DFT results

r2SCAN meta-GGA gives MgSiAs2 in Cm a calculated smallest direct gap of 0.407 eV. Experiment gives MgSiAs2 (I-42d) a band gap of 1.83 eV.
r²SCAN+D3(BJ) gives cesium dititanate (Cs₂Ti₂O₅) in #12 a calculated smallest direct gap of 3.933 eV.
SOGGA11-X predicts that In₃GaAl₂As₆ in #25 (in the unit cell of In₃GaAl₂Sb₆) has a calculated smallest direct gap of 0.572 eV.
r2SCAN meta-GGA gives In₃AlAs₂Sb₂ in #35 (+0.5% uniaxial strain parallel to [010]) a calculated smallest direct gap of 0.262 eV.
HSE06 hybrid DFT gives Na₂Li₂SnO₄ in #12 (+3% uniaxial strain parallel to [100]) a calculated smallest direct gap of 3.777 eV.
GW (G0W0 from r²SCAN) gives fluorite-type strontium chloride (-0.8% uniaxial strain parallel to [110]) a calculated smallest direct gap of 8.246 eV. In the lab, unstrained SrCl2 (Fm-3m) shows a band gap of 7.5 eV (Cl K and L2).
WC predicts that InGa₂P₃ in #25 (in the unit cell of InGa₂As₃) has a calculated smallest direct gap of 0.345 eV.
HSE06 hybrid DFT predicts that scandium oxysulfide (Sc₂O₂S) in #194 has a calculated smallest direct gap of 3.815 eV.
GW (G0W0 from r²SCAN) predicts that Pb₅Ge₂S₅Se₂ in #160 has a calculated smallest direct gap of 0.623 eV.
HSE06 hybrid DFT predicts that CaZn₂Al₂Se₆ in #1 has a calculated smallest direct gap of 2.854 eV.
B3LYP+SOC gives Cs2KNaOI2 in Immm a calculated smallest direct gap of 3.142 eV.
r²SCAN+D4+SOC gives alpha-mercuric sulfide (-0.8% isotropic strain within the (112̄0) plane) a calculated smallest direct gap of 1.880 eV. As measured, unstrained HgS (hexagonal, P3121) has a band gap of 2.0 eV (300 K).
HSE06 hybrid DFT predicts that Cd3HgSTe3 in P3m1 (-1.5% uniaxial strain along [11-20]) has a calculated smallest direct gap of 0.308 eV.
GW (G0W0 from r²SCAN) gives chalcopyrite ZnSnN2 in I-42d (at 2.5 GPa) a calculated smallest direct gap of 1.007 eV.
HSE06+D3(BJ) predicts that ScSbS₂F₂ in #31 has a calculated smallest direct gap of 3.615 eV, a hole mass (harmonic mean over directions) of 0.912 m_e, a shear modulus (Hill average) of 13.82 GPa, a Young's modulus (Hill average) of 35.35 GPa, a Poisson's ratio (Hill average) of 0.279 and a longitudinal speed of sound in a polycrystal of 3.458 km/s.
B3LYP gives Ga₅P₂As₂Sb in #119 a calculated smallest direct gap of 1.524 eV.
DD-RSH-CAM predicts that KAuCl₂ in #166 has a calculated smallest direct gap of 7.914 eV.
HSE06 hybrid DFT gives MgCd3O4 in P-43m (+1.5% uniaxial strain along [110]) a calculated smallest direct gap of 1.790 eV, an energy relative to the unstrained cell of 0.775 meV/atom and a uniaxial stress, positive in tension of 1.091 GPa.
evGW@r²SCAN gives BaPb₃Ga₄O₁₀ in #1 a calculated smallest direct gap of 4.076 eV.
HISS predicts that CaCd2ZnS4 in R3m has a calculated smallest direct gap of 2.919 eV and a hole mass (harmonic mean over directions) of 0.656 m_e.
GLLB-SC predicts that Ca6ZrSe8 in Fm-3m (-2.25% biaxial strain in the (001) plane, other dimensions held) has a calculated smallest direct gap of 3.110 eV.
HSE06 hybrid DFT predicts that RbK₄CuO₂S in #123 has a calculated smallest direct gap of 2.692 eV.
vdW-DF3-opt1 predicts that Rb₂TaSBr₅ in #107 has a calculated smallest direct gap of 1.643 eV.
r²SCAN0 gives Ca₄BiTeSBr in #119 a calculated smallest direct gap of 2.795 eV.